DFT results

Compound	Space group	System	Functional	Result	experiment
YAg2	I4/mmm	-	DFT (PBE)	cell parameter along the c axis 9.269 angstrom	a = 3.701, c = 9.201 Å (MoSi2 type)
LuCo3B2	P6/mmm	-	rVV10	cell volume per atom 10.8 Å³/atom	volume = 10.77 Å³/atom (diffraction)
monoclinic CuMnO2	-	-	AM05	site-resolved spin magnetic moment of Mn 3.05 Bohr magnetons	ordered moment = 3.03 μB (for Mn, 4 K, neutron powder diffraction)
huntite-type YAl3(BO3)4	-	-	B3LYP	cell volume per atom 9.2 Å³/atom	volume = 9.02 Å³/atom (diffraction)
monoclinic LaVO4	-	-	vdW-DF-cx	cell length a 6.684 angstrom; b-axis lattice constant 7.255 angstrom; cell parameter along the c axis 8.352 angstrom; β 125.76 °	b = 7.283 Å (powder XRD at ambient pressure, on the paper's own axes)
inverse spinel CoFe2O4	Imma, #74	-	r²SCAN+U	aggregate shear modulus 71.9 GPa; isotropic Young's modulus 192 GPa; isotropic transverse contraction ratio 0.334	CoFe2O4 (Fd-3m): Poisson's ratio = 0.307 (polycrystal, 95% dense, ultrasonic longitudinal and transverse speeds)
orthorhombic CuSe3Br	Pmna, #53	-	AM05	cell volume per atom 26.5 Å³/atom	volume = 24.80 Å³/atom (diffraction)
skutterudite CoP3	-	-	PBE+D3	aggregate shear modulus 123 GPa; isotropic Young's modulus 295 GPa; isotropic transverse contraction ratio 0.199; single-crystal elastic constant C11 339 GPa; single-crystal elastic constant C12 74.8 GPa; single-crystal elastic constant C13 74.8 GPa	-
orthorhombic CsErZnTe3	Cmcm, #63	-	HSEsol	cell volume per atom 34.9 Å³/atom	volume = 35.01 Å³/atom (153 K, diffraction)
L12 YPt3	Pm-3m, #221	-	r²SCAN+rVV10	atomization energy per atom 6.73 eV atom⁻¹	-
rock-salt RbCl	-	using the r2SCAN-rVV10 relaxed structure	QSGW	calculated Eg^dir 9.60 eV	band gap = 8.2 eV (rocksalt, 80 K, direct, Γ15(3/2)-Γ1 interband threshold, optical absorption)
tetragonal BaMn2P2	I4/mmm, #139	-	PBE0	cell volume per atom 22.1 Å³/atom	volume = 21.29 Å³/atom (diffraction)
B1 CeN	-	-	RPBE	site-resolved spin magnetic moment of Ce 0.37 Bohr magnetons	-
Bi12SiO20	I23	-	HSE06+D3	calculated band gap 3.62 eV	band gap = 3.25 eV (sillenite, single crystal)
galena (PbS)	-	-	r²SCANh	cell volume per atom 26.5 Å³/atom	volume = 25.86 Å³/atom (120 K, diffraction)
marcasite-type OsP2	-	structure relaxed at the r²SCAN level	PBE0	calculated band gap 2.06 eV	optical gap = 1.2 eV (ceramic, 298 K, approximate, sintered sample, diffuse reflectance)
YCrO4	I41/amd	-	r²SCAN+D4	site-resolved spin magnetic moment of Cr 0.80 Bohr magnetons	-
δ-HfN	-	-	rev-vdW-DF2	cell length a 4.526 angstrom	a = 4.518 Å (diffraction)
Be2SiO4	R-3	-	MACE-MPA-0 (a learned potential that was trained on PBE), at its own relaxed structure and not DFT's	cell volume per atom 9.1 Å³/atom	volume = 8.75 Å³/atom (298 K, diffraction)
Cs	Fm-3m	-	optB88-vdW	longitudinal sound velocity 1.26 km s⁻¹; transverse sound velocity vt 0.608 km s⁻¹; Debye temperature θD 41.1 K	Cs (Im-3m): longitudinal speed of sound = 1090 m/s, or 1.09 km/s (295 K), transverse speed of sound = 0.59 km/s (at 12 MHz); Cs (phase not stated): Debye temperature = 38 K (limit as T approaches 0 K)
rock-salt EuSe	-	-	r2SCAN meta-GGA	site-resolved spin magnetic moment of Eu 6.84 Bohr magnetons	ordered moment = 6.96 μB (NaCl type, for Eu, extrapolated to 0 K)
chalcopyrite CdGeP2	-	structure relaxed at the r²SCAN level	QSGW with the vertex	calculated Eg^dir 1.68 eV	band gap = 1.72 eV (chalcopyrite)
Cr2O3	R-3c	-	DFT-LDA	bulk elastic modulus 227 GPa	bulk modulus = 234 GPa
ErPt3	Pm-3m	-	PBE0	cell volume per atom 16.7 Å³/atom	volume = 16.63 Å³/atom (diffraction)
brannerite-type MgV2O6	-	-	vdW-DF3-opt2	cell length a 9.319 angstrom; b-axis lattice constant 3.465 angstrom; cell parameter along the c axis 6.723 angstrom; β 113.02 °	a = 9.279, b = 3.502, c = 6.731 Å (powder, X-ray diffraction, on the paper's own axes)
C14 TiCr2	P63/mmc	-	vdW-DF-cx	cell length a 4.829 angstrom; cell parameter along the c axis 7.744 angstrom	a = 4.932, c = 7.961 Å (MgZn2 type (C14), high-temperature form)
γ-TiAl	P4/mmm, #123	-	RPBE	site-resolved spin magnetic moment of Ti 0.00 Bohr magnetons	-
cubic InP	F-43m, #216	using the r2SCAN-rVV10 relaxed structure	RPA	bulk elastic modulus 73 GPa	bulk modulus = 71 GPa (cubic)
monoclinic ICl	P21/c, #14	-	r²SCANh	calculated Eg^dir 2.83 eV	-
LBO (LiB3O5)	-	-	r²SCANh	calculated Eg^dir 8.12 eV	band gap = 7.78 eV (298 K, direct)
Cu3Au-type PtCu3	-	-	SCAN	formation enthalpy -0.18 eV atom⁻¹	formation enthalpy = -43.2 kJ/mol
fcc Rh	-	-	revTPSS	aggregate shear modulus 176 GPa; isotropic Young's modulus 442 GPa; isotropic transverse contraction ratio 0.254; single-crystal elastic constant C11 473 GPa; single-crystal elastic constant C12 213 GPa; single-crystal elastic constant C13 213 GPa	shear modulus = 147 GPa (fcc), Young's modulus = 378 GPa (fcc, 293 K, dynamic), Poisson's ratio = 0.26 (fcc, 298 K, annealed), C11 = 413 GPa (fcc, 300 K), C12 = 194 GPa (single crystal)